Calculated properties

Formula & Space group & System & Theory & Remark & Result & expt. \\
\hline
GeSi₂N₄ & Cc, no. 9 & biaxial ε_∥ = -2.25%, (001) plane & PET-OMat-S (machine-learned potential) & - & volume per atom 10.0 Å³ per atom & - \\
TiPtPd2Si4 & Pm & at 10 GPa & DFT-LDA & - & volume per atom 13.6 Å³ per atom & - \\
Mg₂Sc & P6₃/mmc, no. 194 & - & TPSS & - & density of states within about 0.2 eV of the Fermi energy 1.086 states/eV per atom & - \\
LiSbTe2 & Imma & - & DFT (PBEsol) & - & volume per atom 27.3 Å³ per atom & - \\
Ge2SeTe & P4/mmm & at 1 GPa & LAK & - & calculated electronic band gap 0.00 eV & - \\
GeTiO₃ & Pm3̄m, no. 221 & - & DFT (PBE) & without LO-TO splitting & highest-frequency Γ mode without LO–TO splitting 543 cm-1 & - \\
PbSrZr₂O₆ & P4/mmm, no. 123 & - & DFT (PBEsol) & - & D_calc 6.719 g/cc; average distance from each atom to its closest neighbor 2.236 Å; length of lattice vector a 4.137 Å; c 8.279 Å; mean Zr-site bond distance (CN = 6) 2.069 Å & - \\
cubic gallium antimonide & - & - & PET-OMAD-S+D3(BJ) (machine-learned potential) & without LO-TO splitting & highest-frequency Γ mode without LO–TO splitting 225 cm-1 & highest zone-centre phonon 225.6 cm⁻¹ (zinc blende, Raman scattering) \\
cuprous oxide & Pn3̄m, no. 224 & uniaxially strained by -3% along [111] & DFT (PBEsol) & - & lowest ω_opt(Γ) (< 0 if imaginary) 56.67 cm-1 & - \\
copper indium oxide & R3m, no. 160 & uniaxially strained by -0.75% along [112̄0] & DFT (PBEsol) & - & calculated electronic band gap 0.00 eV & - \\
TiTaSiGe & Pmmm, no. 47 & biaxial ε_∥ = +0.75%, (001) plane & DFT (PBEsol) & - & length of lattice vector a 3.600 Å; b 4.625 Å; c 7.466 Å; D_calc 8.804 g/cc; average distance from each atom to its closest neighbor 2.578 Å; shortest bond length from Ta to its first coordination sphere 2.621 Å & - \\
Ga₃AlO₆ & Cm, no. 8 & (010) in-plane biaxial strain of -1.5%, no out-of-plane cell relaxation & DFT (PBEsol) & - & electron effective mass 0.28 mₑ & - \\
SnSi₃ & P4̄m2, no. 115 & biaxial ε_∥ = -1%, (110) plane & DFT (PBEsol) & without LO-TO splitting & highest-frequency Γ mode without LO–TO splitting 460 cm-1 & - \\
cobalt(II) bromide & - & sheet & MS2 & - & magnetic moment per atom 1.00 μB per atom & - \\
Pb₄SnSe₅ & I4/mmm, no. 139 & - & PET-MAD-S 1.6 (machine-learned potential) & without LO-TO splitting & highest-frequency Γ mode without LO–TO splitting 147 cm-1 & Pb0.8Sn0.2Se (alloy, Fm-3m): highest zone-centre phonon 49 cm⁻¹ (film, 300 K, infrared reflectance) \\
CoCuSi₂ & Pmc2₁, no. 26 & biaxial ε_∥ = +1%, (001) plane & WC & - & density of states within about 0.2 eV of the Fermi energy 0.313 states/eV per atom & - \\